Computed values

C10H10O4S2 (space group P-1, No. 2); HSE06+D3; unit-cell parameter a 5.505 angstrom; b-axis length 6.822 angstrom; c-axis length 7.563 angstrom; ρ 1.645 g cm⁻³; mean NN distance 1.172 angstrom [measured: a = 5.563, b = 6.931, c = 7.617 Å (single crystal, 296 K, single-crystal X-ray diffraction, on the paper's own axes)]
Ta6AgAu (space group P4/mmm, No. 123); r2SCAN meta-GGA; unit-cell parameter a 3.366 angstrom; c-axis length 25.18 angstrom; ρ 16.19 g cm⁻³; mean NN distance 2.837 angstrom
Ca3PdGa3Ge2 (space group P-62m), +2% biaxial strain in the (0001) plane; r2SCAN meta-GGA; unit-cell parameter a 7.105 angstrom; c-axis length 4.304 angstrom; ρ 5.128 g cm⁻³; mean NN distance 2.824 angstrom; smallest first-neighbour distance of calcium 2.987 angstrom; longest Ca bond length in the first coordination shell 3.685 angstrom
Li3AcSb2 (space group P-3m1); DFT (PBEsol); unit-cell parameter a 4.655 angstrom; c-axis length 7.575 angstrom; ρ 5.739 g cm⁻³; mean NN distance 2.895 angstrom
Fe14CoNi (space group I4/mmm, No. 139), +2% equibiaxial strain in (001); DFT (PBEsol); unit-cell parameter a 5.710 angstrom; c-axis length 10.99 angstrom; ρ 8.334 g cm⁻³; mean NN distance 2.436 angstrom; smallest first-neighbour distance of nickel 2.457 angstrom; longest Ni bond length in the first coordination shell 2.457 angstrom
Sn2GeSeTe2 (space group P3m1), -2% biaxial strain in the (0001) plane; r2SCAN meta-GGA; unit-cell parameter a 4.212 angstrom; c-axis length 22.89 angstrom; ρ 6.083 g cm⁻³; mean NN distance 2.877 angstrom; smallest first-neighbour distance of germanium 2.830 angstrom; longest Ge bond length in the first coordination shell 3.240 angstrom
Ta8Nb2Pd (space group C2/m, No. 12); r2SCAN meta-GGA; unit-cell parameter a 16.66 angstrom; b-axis length 3.318 angstrom; c-axis length 7.315 angstrom; ρ 14.81 g cm⁻³; mean NN distance 2.836 angstrom; β angle of the conventional unit cell 105.2 deg
Y2Pt10Al3Ga (space group Amm2, No. 38); r2SCAN meta-GGA; unit-cell parameter a 5.798 angstrom; b-axis length 5.796 angstrom; c-axis length 15.09 angstrom; ρ 14.93 g cm⁻³; mean NN distance 2.658 angstrom